PBE predicts that TmFe2Ge2 [I4/mmm] has a lattice constant a of 3.922 Å, a lattice constant c of 10.55 Å, a density of 8.711 g/cm³, a mean distance to the nearest neighbour of 2.508 Å and a mean distance from Ge to its 5 nearest neighbours of 2.419 Å.
PBEsol predicts that yttrium aluminum germanide (YAl₂Ge₂) [No. 164] has a lattice constant a of 4.237 Å, a lattice constant c of 6.538 Å, a density of 4.707 g/cm³, a mean distance to the nearest neighbour of 2.615 Å and a mean distance from Ge to its 4 nearest neighbours of 2.533 Å. As measured, it has a = 4.205, c = 6.699 Å (diffraction).
PBEsol gives the Fe-Co-Pd-Ni compound FeCoPdNi [No. 47] a lattice constant a of 3.559 Å, a lattice constant b of 3.582 Å, a lattice constant c of 3.693 Å, a density of 9.872 g/cm³, a mean distance to the nearest neighbour of 2.525 Å and a mean distance from Pd to its 12 nearest neighbours of 2.554 Å.
PBE+D3(BJ) predicts that a freestanding sheet of Al₂PbGeI₂ has a lattice constant a of 3.997 Å, a mean distance to the nearest neighbour of 2.831 Å and a height between the outermost atoms of 8.650 Å.